DFT results

MACE-MPA-0 (machine-learned potential) gives Hf3Cr2Al3 (P63/mcm) a shear modulus (Hill average) of 57.02 GPa, a Young's modulus (Hill average) of 148.1 GPa, an elastic constant C11 of 205.0 GPa, an elastic constant C12 of 110.3 GPa, an elastic constant C13 of 63.45 GPa and an elastic constant C33 of 218.7 GPa.
DFT (PBE) predicts that ordered GeS0.5Se0.5 (R-3m) has a formation energy of -0.2 eV per atom.
MACE-MPA-0 (machine-learned potential) predicts that ordered AlAs0.5Sb0.5 (R3m) ((0001) in-plane biaxial strain of -0.75%) has a volume of 26 Å³ per atom.
PET-OMat-S (machine-learned potential) predicts that α-nickel(II) sulfide (P63/mmc) (ε_[1-100] = -1.5%, uniaxial) has a volume of 13 Å³ per atom. Experiment gives unstrained NiS (P63/mmc) a volume of 13.60 Å³/atom (diffraction).
PET-OMat-S+D3(BJ) (machine-learned potential) predicts that ScGa3O6 (Cm) ((001) in-plane biaxial strain of +1%) has an energy relative to the unstrained cell of 2.184 meV/atom and a mean in-plane stress, positive in tension of 3.054 GPa.
DFT (PBEsol) predicts that lutetium pyrosilicate (Lu2Si2O7) (C2/m) ((010) in-plane biaxial strain of +1%) has a volume of 13 Å³ per atom. In the lab, unstrained Lu2Si2O7 (C2/m) shows a volume of 12.51 Å³/atom (293 K, diffraction).
optB88-vdW gives InBi (F-43m) (remark: doubtful) a density of states within about 0.2 eV of the Fermi level of 0.122 states/eV per atom.
Stillinger-Weber (force field) predicts that 4H-zinc sulfide ((0001) in-plane biaxial strain of +3%) has a volume of 20 Å³ per atom. In the lab, unstrained ZnS (4-layer polytype, P63mc) shows a volume of 19.81 Å³/atom (diffraction).